monoclinic AlNbO4 (C2/m, #12), -2% isotropic strain within the (001) plane by HSE06+BSE => exciton binding energy (lowest direct state) 0.930 eV, lowest optically allowed excitonic transition energy 4.499 eV, n at 589 nm including e–h interaction 2.074
Fr2LuInI6 (Fm-3m) by DD-RSH-CAM => computed energy band gap 4.00 eV
B2NP (Pmc21) by r2SCAN meta-GGA => largest B–ligand distance in the first coordination shell 1.684 Å
Ag2Au3Sr (P6/mmm, #191) by SevenNet-0 (machine-learned potential) => formation energy -0.37 eV per atom
InLuO7Si2 (C2, #5) by DFT-LDA => v_L (polycrystal) 6.562 km s⁻¹, speed of sound (shear waves, polycrystal) 3.332 km s⁻¹, elastic Debye temperature θ_D 485.7 K
CuFr5O2Te (P4/mmm, #123), -1% isotropic strain within the (110) plane by HSE06 hybrid DFT => atomic volume 39.9 Å^3/atom
AsNbO4 (I41/a, #88) by DFT-LDA (remark: doubtful: it includes the strain energy of another functional's geometry) => formation energy -2.21 eV per atom
TaW5 (Cmmm, #65), external pressure of 6 GPa by EAM (force field) => atomic volume 15.8 Å^3/atom
Sc2Ga3N5 (Imm2) by DFT (PBEsol) => atomic volume 12.5 Å^3/atom
YAP (AlO3Y), external pressure of 9 GPa by DFT (PBEsol) => static relative permittivity 15.5 [observed: AlO3Y (Pnma) at ambient pressure: static permittivity = 16 (298 K)]
Cu3Mo3Rh2 (Amm2, #38) by r2SCAN-L (remark: doubtful: it includes the strain energy of another functional's geometry) => formation energy 0.18 eV per atom
STeZn2 (P3m1, #156), +3% [0001] uniaxial strain, lateral dimensions fixed by r2SCAN meta-GGA => E_strain 7.564 meV per atom, uniaxial stress (+ tensile, − compressive) 3.607 GPa
Sc3Al2N5 (R-3m) by r2SCAN-L => computed energy band gap 0.71 eV
TaRuNiCu (Pmmm), -2.4% biaxial strain in the (001) plane, other dimensions held by DFT (PBEsol) (remark: without LO-TO splitting) => maximum zone-center phonon frequency (no LO-TO splitting) 284 1/cm
Hf5Pd (P4/mmm, #123) by r2SCAN meta-GGA => bulk modulus B_0 118 GPa
RhIn2 (Fm-3m), on the lattice of AuIn2 by HISS => computed energy band gap 0.00 eV
Ag2YZn2 (I4/mmm, #139) by DFT (PBEsol) => frequency of the lowest Γ-point optical mode (negative values denote imaginary frequencies) 99.76 1/cm
AsN3Nb3Ta (Pmm2, #25) by r2SCAN meta-GGA => mass density 9.558 g/cm³, avg. NN distance r_NN 2.295 Å, unit-cell edge length a 2.891 Å, b-axis length 2.985 Å, unit-cell edge length c 11.61 Å, ⟨d⟩ from the N site to its 6 NNs 2.244 Å
AlOPZn (Pca21, #29) by DFT (PBEsol) => hole effective mass m_h* harmonically averaged over directions 0.794 m_e, Hill shear modulus 39.10 GPa, Young's modulus E in the Hill approximation 103.3 GPa, isotropic Poisson ratio (VRH) 0.321, v_L (polycrystal) 6.279 km s⁻¹
Cu2Sb-type MnAlGe (P4/nmm) by r2SCAN meta-GGA => net magnetic moment μ 0.78 μ_B/atom [observed: saturation moment per atom = 0.567 μB (Cu2Sb type, spontaneous moment)]
YbPdAu4 (F-43m) by DFT (PBEsol) => v_L (polycrystal) 3.550 km s⁻¹, speed of sound (shear waves, polycrystal) 1.734 km s⁻¹, elastic Debye temperature θ_D 218.7 K
bromellite (BeO), -1% uniaxial strain parallel to [1-100] by CHGNet 0.3.0 (machine-learned potential) => atomic volume 7.0 Å^3/atom [observed: unstrained BeO (P63mc): volume = 6.90 Å³/atom (diffraction)]
BiO4S4Sb3 (Amm2, #38) by DFT (PBEsol) => atomic volume 17.5 Å^3/atom
C3GeSi4 (Pmm2, #25), +2% isotropic strain within the (001) plane by DFT-LDA => near-Fermi-level density of states (DOS, window half-width ≈ 0.2 eV) 0.097 states/eV per atom, mean in-plane stress σ_∥ (positive = tensile) 6.006 GPa
Al3CuLa2 (P3m1, #156) by SG4 => near-Fermi-level density of states (DOS, window half-width ≈ 0.2 eV) 0.719 states/eV per atom
In5N6Sc (P31m, #157) by optB86b-vdW (remark: doubtful: it includes the strain energy of another functional's geometry) => formation energy -0.33 eV per atom
F2O6P2Se (P-3, #147) by SevenNet-l3i5+D3(BJ) (machine-learned potential) (remark: without LO-TO splitting) => maximum zone-center phonon frequency (no LO-TO splitting) 1005 1/cm
C2Nb3P2V (P3m1, #156) by r2SCAN meta-GGA (remark: without LO-TO splitting) => maximum zone-center phonon frequency (no LO-TO splitting) 610 1/cm
N9Sb (R-3, #148), external pressure of 6 GPa by HSE06+D3(BJ) (remark: without LO-TO splitting) => maximum zone-center phonon frequency (no LO-TO splitting) 2307 1/cm
Cu3PS4 (Pmn21, #31), ε_biax = -1.5% in the (010) plane, all other strains zero by B3PW91 => computed minimum vertical band gap 2.826 eV
CuPbAsO4 (P-1), -1.5% biaxial strain in the (001) plane by r2SCAN meta-GGA => frequency of the lowest Γ-point optical mode (negative values denote imaginary frequencies) 53.85 1/cm, direction-averaged optical dielectric constant 4.330, long-wavelength index of refraction (isotropic average) 2.081
B19 WIr (Pmma), -2.25% biaxial strain in the (010) plane by HSE12+SOC => frequency of the lowest Γ-point optical mode (negative values denote imaginary frequencies) 85.36 1/cm